First-principles data

Within DFT-PBE, LaFe2Ge2 (I4/mmm) is found to have a ρ_calc of 7.559 g cm⁻³, a mean nearest-neighbour (NN) spacing of 2.530 Å, a cell length a of 4.141 Å, a lattice parameter c of 10.14 Å and a ⟨d_NN⟩ (Fe site, 4-fold coordination) of 2.348 Å. Experiment gives it a = 4.11, c = 10.581 Å (CeAl2Ga2 type).

Sr2MnB6O12 (R-3) was studied in PBE+U, where its mean atomic volume equals 11.5 Å³/atom.

Within HSE06@PBE, Al4Se3S (P3m1) (on the lattice of Ga4Se3S) is found to have a calculated band gap of 1.68 eV.

A 2D form of TiZrSeS₃O₂ (+1% biaxial strain in its plane) was studied in DFT-PBEsol, where its orientationally averaged effective hole mass (harmonic average) equals 0.314 m0, its strain energy equals 1.386 meV atom⁻¹ and its mean normal membrane stress (tension positive) equals 1.249 N/m.

Within revPBE, rhombohedral Bi₂CuLiS₆ (R3, no. 146) (remark: doubtful: it includes the strain energy of another functional's geometry) is found to have a formation energy from the elements of -0.07 eV per atom.

Within DFT-PBEsol, trigonal AlGaN₂ (P3m1, no. 156) (+0.8% biaxial strain in the (0001) plane) is found to have a lowest optical phonon frequency at Γ (imaginary shown as negative) of 118.5 cm^-1, a ⟨ε_∞⟩ of 5.170, a polarization-averaged long-wavelength refractive index of 2.274 and a n_e − n_o of 0.031. Experimentally, Al0.5Ga0.5N (alloy, P63mc) has an electronic permittivity of 4.4 (film, in the basal plane, infrared ellipsometry).

SiC (P-6m2) was studied in non-SCC DFTB (tight binding), where its E − E(P63mc) equals 1312 meV atom⁻¹.

orthorhombic TiSrO₃ (Amm2, no. 38) (-3% uniaxial strain along [001]) was studied in DFT-PBE, where its lowest optical phonon frequency at Γ (imaginary shown as negative) equals -154.9 cm^-1, its ⟨ε_∞⟩ equals 6.271 and its polarization-averaged long-wavelength refractive index equals 2.504. Measurements on unstrained TiSrO3 (Pm-3m) find an electronic permittivity of 6.1 (from refractive index squared) and a refractive index of 2.41 (visible light).

Within MACE-MPA-0+D3(BJ) (machine-learned potential), Al3P2As (I-4m2) is found to have a lowest optical phonon frequency at Γ (imaginary shown as negative) of 113.1 cm^-1.

Within DFT-PBE, Cu3Se2 (Cmm2) (-1.2% biaxial strain in the (001) plane) (remark: doubtful: it relaxed to a cell whose proportions differ from the given one's by over 8%) is found to have a density of states N(E) averaged over approximately E_F ± 0.2 eV of 0.843 states/eV per atom, a strain energy of 1.151 meV atom⁻¹ and a mean biaxial stress (tension positive) of -0.806 GPa.

Within DFT-PBEsol, trigonal SnZnCu₂O₄ (P-3m1, no. 164) (-1.5% biaxial strain in the (0001) plane) is found to have a cell length a of 3.184 Å, a lattice parameter c of 11.60 Å, a ρ_calc of 6.114 g cm⁻³, a mean nearest-neighbour (NN) spacing of 1.894 Å, a shortest Zn–neighbor distance in the first coordination shell of 2.092 Å and a first-shell Zn bond distance (max.) of 2.092 Å.

Within SevenNet-0 (machine-learned potential), trigonal MoWN₂ (P3m1, no. 156) (-0.75% biaxial strain in the (11-20) plane) is found to have a strain energy of 1.514 meV atom⁻¹ and a mean biaxial stress (tension positive) of -2.440 GPa.

A 2D form of Hf₂Te₂P (on the lattice of Ti2Te2P) was studied in WC, where its density of states N(E) averaged over approximately E_F ± 0.2 eV equals 0.426 states/eV per atom.

hexagonal VMo₂WS₈ (P-6m2, no. 187) was studied in PBE+D3(BJ), where its cell length a equals 3.148 Å, its lattice parameter c equals 23.91 Å, its ρ_calc equals 5.529 g cm⁻³ and its mean nearest-neighbour (NN) spacing equals 2.386 Å.

orthorhombic CrScGe₂ (Cmcm, no. 63) was studied in PET-OMat-S (machine-learned potential) (remark: without LO-TO splitting), where its ω_max(Γ) equals 394 cm^-1.

Within r2SCAN+D4, fcc Ca is found to have a density of states N(E) averaged over approximately E_F ± 0.2 eV of 1.150 states/eV per atom, an average v_F of 4.548 10⁵ m/s, a G_H of 9.70 GPa, a Young's modulus (Voigt–Reuss–Hill average) of 24.94 GPa, a c11 of 24.16 GPa and a c12 of 17.04 GPa. As measured, it has a shear modulus of 7.4 GPa (fcc), a Young's modulus of 19.52 GPa (fcc (A1), 348 K), a C11 of 22.8 GPa (single crystal) and a C12 of 16 GPa (single crystal).

tetragonal Co₃Ru₃WTa (P4mm, no. 99) (+1.5% biaxial strain in the (001) plane, other dimensions held) was studied in DFT-PBEsol, where its density of states N(E) averaged over approximately E_F ± 0.2 eV equals 0.937 states/eV per atom, its strain energy equals 11.20 meV atom⁻¹ and its mean biaxial stress (tension positive) equals 9.229 GPa.

Within SevenNet-0 (machine-learned potential), orthorhombic WTaHf (Imma, no. 74) is found to have a formation energy from the elements of -0.10 eV per atom.

2H-GaSb was studied in r2SCAN+D3(BJ), where its bulk elastic modulus equals 57 GPa. In the lab, GaSb (F-43m) shows a bulk modulus of 57.92 GPa.

rock-salt SrO was studied in DFT-PBEsol, where its calculated band gap equals 3.21 eV. In experiments on it, the band gap is 6.0 eV.

Within PET-MAD-S 1.6 (machine-learned potential), tetragonal VTa₃O₁₀ (P-4, no. 81) (remark: without LO-TO splitting) is found to have an ω_max(Γ) of 1012 cm^-1.

Within GW (G0W0 from PBE), rock-salt AlN is found to have a calculated band gap of 6.10 eV. As measured, AlN (adamantine, P63mc) has a band gap of 6.2 eV (300 K).

Within DFT-PBEsol, monoclinic Sn₃Zn₂O₈ (C2/m, no. 12) is found to have a cell length a of 9.866 Å, a unit-cell edge length b of 6.143 Å, a lattice parameter c of 5.416 Å, a ρ_calc of 6.318 g cm⁻³, a mean nearest-neighbour (NN) spacing of 2.031 Å and a β angle of the conventional unit cell of 100.0 deg.

Within DFT-PBE, orthorhombic NbTaO₅ (Pmc2₁, no. 26) is found to have a calculated band gap of 2.70 eV.